DFT results

ordered Mg$_{0.25}$Zn$_{0.75}$O (P3m1, No. 156), +1% equibiaxial strain in (0001) by PBEsol => volume 12 Å³/atom
double perovskite NbScBa$_{2}$O$_{6}$ by PET-MAD-S 1.6 (machine-learned potential) => volume 14 Å³/atom
fluorite cadmium fluoride (Fm$\bar{3}$m, No. 225), under an applied pressure of 3 GPa by PET-MAD-S 1.6 (machine-learned potential) => volume 13 Å³/atom; vs measured: CdF2 (Fm-3m) at ambient pressure: volume 13.03 Å³/atom (diffraction)
Nb2WMoS8 (P3m1), +1% biaxial strain in the (0001) plane by PBE+D3(BJ) => volume 18 Å³/atom
1T-platinum disulfide (P$\bar{3}$m1, No. 164) by r2SCAN+D3(BJ) => volume 19 Å³/atom; vs measured: volume 18.26 Å³/atom (diffraction)
Sn$_{2}$InAu (P$\bar{3}$m1, No. 164) by WC => volume 26 Å³/atom
Al$_{4}$Ga$_{4}$N$_{7}$As (Pm, No. 6), uniaxial strain ε = +1.6% along [100] by PBE => volume 13 Å³/atom
Mn2STe (Pm), -0.75% uniaxial strain along [100] by PBE => volume 25 Å³/atom
GaAgPtMg (F$\bar{4}$3m, No. 216) by PBEsol => volume 16 Å³/atom
CoMnY$_{2}$O$_{6}$ (P$\bar{6}$m2, No. 187) by MACE-MPA-0 (machine-learned potential) (remark: not the ground state) => volume 13 Å³/atom
CoPd (R-3m), +0.75% uniaxial strain along [0001] by PBE => volume 13 Å³/atom
Al$_{3}$GaB$_{2}$As$_{6}$ (Cm, No. 8) by PET-OMat-S (machine-learned potential) => volume 20 Å³/atom
In2AlAsSb2 (P3m1), -1.6% biaxial strain in the (0001) plane by PBEsol => volume 30 Å³/atom
Y$_{4}$As$_{2}$Se$_{3}$ (P$\bar{6}$m2, No. 187) by MACE-MPA-0+D3(BJ) (machine-learned potential) => volume 27 Å³/atom
Al$_{2}$CuNi (P4/mmm, No. 123), -1% equibiaxial strain in (100) by PBE => volume 13 Å³/atom
Ti$_{2}$NiS$_{2}$Se$_{2}$ (Cm, No. 8), uniaxial strain ε = -2% along [100] by GFN1-xTB (tight binding) (remark: doubtful: it relaxed to a cell whose proportions differ from the given one's by over 8%) => volume 18 Å³/atom